Computed values

PET-OMat-S (machine-learned potential) gives rhombohedral LiYS₂ (R-3m) an arithmetic mean of the Voigt and Reuss shear moduli of 27.31 GPa, a modulus of elasticity (Hill average) of 68.91 GPa, an elastic tensor component C11 of 112.5 GPa, an elastic tensor component C12 of 31.61 GPa, an elastic tensor component C13 of 21.60 GPa and an elastic tensor component C33 of 71.50 GPa.
DFT (PBEsol) predicts that sinoite (disilicon dinitride oxide) (+1% biaxial strain in the (100) plane) has an atomic volume of 12.2 Å³/atom. Experiment gives unstrained Si2N2O (Cmc21) a volume of 11.82 Å³/atom (diffraction).
r2SCAN+rVV10 gives orthorhombic PbGePBr (Pmn2₁) a calculated band gap of 0.75 eV.
r2SCAN meta-GGA gives rock-salt sodium bromide (Fm-3m) (at 3 GPa) a cell parameter a of 5.729 Å, a crystallographic density Dx of 3.635 g/cm³, a mean distance to the closest neighbouring atom of 2.864 Å, a distance from sodium to the closest atom in its first coordination shell of 2.864 Å, a longest center-to-vertex distance in the Na coordination polyhedron of 2.864 Å and a relative volume change of -9.929 %. As measured, NaBr (Fm-3m) at ambient pressure has a density of 3.225 g/cm³ (single crystal, 240 K). As measured, NaBr (cubic, Fm-3m) at ambient pressure has a = 5.977 Å.